{"compound": "IrLaCa", "space_group": "Pnma, No. 62", "system": "neutral iridium monovacancy, 24-atom simulation cell", "method": "HSE", "density of states within about 0.4 eV of the Fermi energy [states/eV per atom]": 0.539}
{"compound": "TiMo2VS8", "space_group": "P3m1", "system": "P substituting for S (site 2 of 8), 1 in 24", "method": "rVV10", "ΔE_sub [eV]": 2.02}
{"compound": "CdSiSbAs", "space_group": "I212121", "method": "HSE", "mass per unit volume [g/cm³]": 5.190, "nearest-neighbor distance averaged over all atoms [Å]": 2.511, "cell parameter a [Å]": 6.064, "b-axis lattice constant [Å]": 6.192, "unit-cell parameter c [Å]": 11.49, "average distance between As and its 4 nearest neighbours [Å]": 2.546}
{"compound": "Ni4PtFeMn4", "space_group": "P4mm, No. 99", "system": "(1 1 0) surface, t_film = 6.1 Å", "method": "r²SCAN", "calculated energy band gap [eV]": 0.00}
{"compound": "Hf2CoCuGe2", "space_group": "P3m1", "system": "(11-20) surface, 6.1 Å film", "method": "GGA-PBEsol", "density of states within about 0.2 eV of the Fermi energy [states/eV per atom]": 0.693, "spin polarization P close to the Fermi level [%]": -8.00, "highest spin magnetic moment among all atomic sites [μ_B]": 0.611}
{"compound": "InNiLa", "space_group": "P31m, No. 157", "system": "substitutional gold impurity at the nickel site (6-fold site), 1/9 substitution", "method": "HISS", "density of states within about 0.4 eV of the Fermi energy [states/eV per atom]": 0.516}
{"compound": "Fe5HfB2", "space_group": "Immm, No. 71", "system": "substitutional manganese impurity at the iron site (9-fold site), 1/15 substitution", "method": "PBEsol+DMFT", "largest persistent d-electron local moment in the paramagnet [μ_B]": 1.565, "maximum instantaneous local moment of a d shell [μ_B]": 2.447}
{"compound": "Co3V", "space_group": "P63/mmc, No. 194", "method": "MEAM (force field)", "volume per atom [A^3/atom]": 11.2, "experiment": "Co3V (P6/mmm): volume 11.21 Å³/atom (diffraction)"}
{"compound": "Pd4Ge", "space_group": "Cmmm, No. 65", "method": "mBEEF", "density of states within about 0.2 eV of the Fermi energy [states/eV per atom]": 0.433}
{"compound": "SrO3", "space_group": "Aea2, No. 41", "system": "(1 0 0) surface, t_film = 11.7 Å", "method": "r²SCAN", "electron affinity χ [eV]": 1.45}
{"compound": "Pt2TiS2Se4", "space_group": "P-3m1, No. 164", "method": "r2SCAN+D3(BJ)", "cell parameter a [Å]": 3.628, "unit-cell parameter c [Å]": 16.48}
{"compound": "Sc6Ge2PTe3", "space_group": "C2/m, No. 12", "method": "r2SCAN+D3(BJ)-ATM+SOC", "volume per atom [A^3/atom]": 22.5}